| Formula | Space group | System | Method | Result | measured |
|---|---|---|---|---|---|
| fcc zinc | - | - | GGA-PBE | average volume per atom 15.1 A^3/atom | Zn (P63/mmc): volume 15.21 Å³/atom (diffraction) |
| Na2LiF3 | P-3m1, #164 | biaxial ε∥ = +2%, (0001) plane | GGA-PBE | energy relative to the unstrained structure 2.235 meV/atom; average in-plane stress (tensile positive) 1.941 GPa | - |